DFT results

Compound, Symmetry, Case, Method, Remark, Result, experiment
W3O5Se4, Amm2, at 2 GPa, rev-vdW-DF2, -, lattice parameter a 3.703 Å; lattice constant b 7.538 Å; c lattice constant 18.17 Å; crystallographic density Dx 6.203 g cm⁻³; avg. NN distance rNN 2.025 Å; shortest W–X distance (X in the first shell) 1.744 Å, -
NaLaHf2O6, "Amm2, orthorhombic", external pressure of 4 GPa, PBE, -, lattice parameter a 8.224 Å; lattice constant b 5.723 Å; c lattice constant 5.765 Å; crystallographic density Dx 7.525 g cm⁻³; avg. NN distance rNN 2.138 Å; shortest Na–X distance (X in the first shell) 2.530 Å, -
Zn3SSeTe, "P3m1, trigonal", (0001) plane strained biaxially by -1%, PBEsol, -, lattice parameter a 3.987 Å; c lattice constant 9.934 Å; crystallographic density Dx 5.278 g cm⁻³; avg. NN distance rNN 2.404 Å; shortest Te–X distance (X in the first shell) 2.541 Å; largest Te–ligand distance in the first coordination shell 2.620 Å, -
YIn2N3, "C2/c, monoclinic", (001) plane strained biaxially by -1.5%, r²SCAN, -, lattice parameter a 5.659 Å; lattice constant b 9.978 Å; c lattice constant 5.841 Å; crystallographic density Dx 7.639 g cm⁻³; avg. NN distance rNN 2.307 Å; shortest Y–X distance (X in the first shell) 2.351 Å, -
YSc6InN8, "C2/m, monoclinic", external pressure of 3 GPa, PBE, -, lattice parameter a 10.22 Å; lattice constant b 4.581 Å; c lattice constant 9.102 Å; crystallographic density Dx 5.095 g cm⁻³; avg. NN distance rNN 2.239 Å; shortest Sc–X distance (X in the first shell) 2.198 Å, -
BeO, "F-43m, cubic", (111) plane strained biaxially by +1.6%, PBE, -, lattice parameter a 3.864 Å; crystallographic density Dx 2.881 g cm⁻³; avg. NN distance rNN 1.655 Å; shortest O–X distance (X in the first shell) 1.655 Å; largest O–ligand distance in the first coordination shell 1.679 Å; out-of-plane strain ε⊥ for the (111) orientation -0.462 %, unstrained BeO (P63mc): density = 3.01 g/cm³ (theoretical density)
TiF2Br2, "Cmmm, orthorhombic", (010) plane strained biaxially by +1%, PBE+D3(BJ), -, lattice parameter a 3.949 Å; lattice constant b 15.98 Å; c lattice constant 3.944 Å; crystallographic density Dx 3.277 g cm⁻³; avg. NN distance rNN 2.144 Å; shortest Br–X distance (X in the first shell) 2.401 Å, -
proustite (Ag3AsS3), -, (0001) plane strained biaxially by -1.2%, r²SCAN, -, lattice parameter a 10.59 Å; c lattice constant 9.354 Å; crystallographic density Dx 5.428 g cm⁻³; avg. NN distance rNN 2.345 Å; shortest Ag–X distance (X in the first shell) 2.430 Å; largest Ag–ligand distance in the first coordination shell 2.437 Å, "unstrained Ag3AsS3 (R3c): a = 10.825, c = 8.704 Å (300 K, diffraction); unstrained Ag3AsS3 (proustite, R3c): density = 5.6 g/cm³ (specific gravity, rounded)"
In3Sn, "C2/m, monoclinic", -, PBEsol, -, lattice parameter a 5.800 Å; lattice constant b 3.281 Å; c lattice constant 10.99 Å; crystallographic density Dx 7.426 g cm⁻³; avg. NN distance rNN 3.252 Å; angle β between the conventional lattice vectors a and c 97.92 deg, -
LaAgTa2O7, I-4m2, +1% uniaxial strain along [110], PBE, -, lattice parameter a 3.933 Å; c lattice constant 21.62 Å; crystallographic density Dx 7.155 g cm⁻³; avg. NN distance rNN 2.054 Å; shortest O–X distance (X in the first shell) 1.811 Å; largest O–ligand distance in the first coordination shell 2.252 Å, -
LaHfCoAu, Amm2, -, PBEsol, -, lattice parameter a 4.478 Å; lattice constant b 3.646 Å; crystallographic density Dx 11.76 g cm⁻³, -
BiSbTe3, -, "ultrathin sheet, in-plane uniaxial ε = +0.75%, ⊥ shortest lattice translation", PBEsol, -, lattice parameter a 4.269 Å; lattice constant b 7.494 Å; avg. NN distance rNN 3.020 Å; height difference Δz between the highest and lowest atoms 7.436 Å; shortest Te–X distance (X in the first shell) 2.958 Å; largest Te–ligand distance in the first coordination shell 3.202 Å, -
CaZrC4, "P-1, triclinic", -, PBEsol, -, lattice parameter a 3.512 Å; lattice constant b 3.902 Å; c lattice constant 6.415 Å; crystallographic density Dx 3.921 g cm⁻³; avg. NN distance rNN 1.659 Å, -
Mn3Ni2Ga7, "C2/c, monoclinic", -, PBE, -, lattice parameter a 8.600 Å; lattice constant b 9.531 Å; c lattice constant 8.893 Å; angle β between the conventional lattice vectors a and c 93.40 deg, -
LaAlO3, "Imma, orthorhombic", -, PBEsol, -, lattice parameter a 5.339 Å; lattice constant b 7.539 Å; c lattice constant 5.362 Å; crystallographic density Dx 6.583 g cm⁻³; avg. NN distance rNN 2.010 Å; shortest O–X distance (X in the first shell) 1.899 Å, "LaAlO3 (rhombohedral perovskite, R-3c): density = 6.51 g/cm³"
HfZrN2, P-6m2, +3% biaxial strain in the (11-20) plane, PBE, -, lattice parameter a 3.231 Å; c lattice constant 5.633 Å; crystallographic density Dx 9.931 g cm⁻³; avg. NN distance rNN 2.287 Å; shortest Zr–X distance (X in the first shell) 2.315 Å; largest Zr–ligand distance in the first coordination shell 2.384 Å, -
BaSrHf2O6, "P4/mmm, tetragonal", (001) plane strained biaxially by -1%, PBE, -, lattice parameter a 4.124 Å; c lattice constant 8.372 Å; crystallographic density Dx 7.906 g cm⁻³; avg. NN distance rNN 2.238 Å; shortest Ba–X distance (X in the first shell) 2.916 Å; largest Ba–ligand distance in the first coordination shell 2.975 Å, -
Zr2TiMoN4, "I-4m2, tetragonal", (001) plane strained biaxially by -1%, r²SCAN, -, lattice parameter a 4.416 Å; c lattice constant 8.855 Å; crystallographic density Dx 7.352 g cm⁻³; avg. NN distance rNN 2.180 Å; shortest Mo–X distance (X in the first shell) 2.209 Å; largest Mo–ligand distance in the first coordination shell 2.225 Å, -
Sn2PI, "Pmc2_1, orthorhombic", (100) plane strained biaxially by -1.5%, rev-vdW-DF2, -, lattice parameter a 4.133 Å; lattice constant b 4.997 Å; c lattice constant 11.86 Å; crystallographic density Dx 5.358 g cm⁻³; avg. NN distance rNN 2.732 Å; shortest Sn–X distance (X in the first shell) 2.533 Å, -
HfTiZr2O8, P-1, -1.5% biaxial strain in the (001) plane, r²SCAN, -, lattice parameter a 4.729 Å; lattice constant b 5.644 Å; c lattice constant 5.781 Å; crystallographic density Dx 6.237 g cm⁻³; avg. NN distance rNN 2.008 Å; shortest O–X distance (X in the first shell) 1.970 Å, -
NbWAl10, "P312, trigonal", (0001) plane strained biaxially by +2%, r²SCAN, -, lattice parameter a 5.004 Å; c lattice constant 8.834 Å; crystallographic density Dx 4.737 g cm⁻³; avg. NN distance rNN 2.752 Å; shortest W–X distance (X in the first shell) 2.737 Å; largest W–ligand distance in the first coordination shell 2.889 Å, -
CdCl2, -, ultrathin sheet, PBEsol, -, lattice parameter a 3.817 Å; avg. NN distance rNN 2.627 Å; height difference Δz between the highest and lowest atoms 2.859 Å; shortest Cl–X distance (X in the first shell) 2.627 Å; largest Cl–ligand distance in the first coordination shell 2.627 Å, -
MgCdSTe, "R3m, rhombohedral", (11-20) plane strained biaxially by +1%, PBE, -, lattice parameter a 4.373 Å; c lattice constant 21.78 Å; crystallographic density Dx 4.131 g cm⁻³; avg. NN distance rNN 2.635 Å; shortest Te–X distance (X in the first shell) 2.794 Å; largest Te–ligand distance in the first coordination shell 2.843 Å, -
TiZrGe2, "Cmmm, orthorhombic", external pressure of 5 GPa, r²SCAN, -, lattice parameter a 3.806 Å; lattice constant b 4.781 Å; c lattice constant 7.463 Å; crystallographic density Dx 6.955 g cm⁻³; avg. NN distance rNN 2.629 Å, -
Cs2GeCl6, "Fm-3m, cubic", -, PBEsol, -, lattice parameter a 10.21 Å; crystallographic density Dx 3.444 g cm⁻³; avg. NN distance rNN 2.601 Å; shortest Cs–X distance (X in the first shell) 3.616 Å; largest Cs–ligand distance in the first coordination shell 3.616 Å, "a = 10.21 Å (I1_1), density = 3.45 g/cm³ ((NH4)2PtCl6 type, single crystal)"
MnHg4O5, "P3m1, trigonal", -, PBE+U, -, lattice parameter a 3.659 Å; c lattice constant 30.43 Å, -
RbMg3MnF9, P-6c2, -, PBE+U, -, lattice parameter a 7.343 Å; c lattice constant 11.40 Å, -
alpha-PbO2-type SnO2, -, "ε_[100] = -2.25%, uniaxial", r²SCAN, -, lattice parameter a 4.625 Å; lattice constant b 5.800 Å; c lattice constant 5.277 Å; crystallographic density Dx 7.072 g cm⁻³; avg. NN distance rNN 2.033 Å; shortest Sn–X distance (X in the first shell) 2.033 Å, "SnO2 (Pbcn): a = 4.714, b = 5.727, c = 5.214 Å (powder, X-ray diffraction, on the paper's own axes); unstrained SnO2 (tetragonal, hexagonal or orthorhombic): density = 6.95 g/cm³"
Li5V4O8, "F-43m, cubic", -, PBE, not the ground state, lattice parameter a 8.431 Å; crystallographic density Dx 4.062 g cm⁻³; avg. NN distance rNN 1.978 Å, -
Sc2In3AlN6, "Pmmm, orthorhombic", -, r²SCAN, -, lattice parameter a 3.186 Å; lattice constant b 4.582 Å; c lattice constant 9.563 Å; crystallographic density Dx 6.487 g cm⁻³; avg. NN distance rNN 2.234 Å, -
LiGaO2, P4/mmm, -, LDA, -, lattice parameter a 2.911 Å; c lattice constant 3.769 Å; crystallographic density Dx 5.651 g cm⁻³; avg. NN distance rNN 1.885 Å; shortest Li–X distance (X in the first shell) 1.885 Å; largest Li–ligand distance in the first coordination shell 2.058 Å, "LiGaO2 (phase not stated): density = 4187 kg/m³ (single crystal, orthorhombic 2mm)"
Ge2Sb2Se2Te3, "Cm, monoclinic", "ε_[100] = +1.5%, uniaxial", r²SCAN, -, lattice parameter a 13.72 Å; lattice constant b 5.909 Å; c lattice constant 9.719 Å; crystallographic density Dx 5.559 g cm⁻³; avg. NN distance rNN 2.710 Å; shortest Sb–X distance (X in the first shell) 2.713 Å, -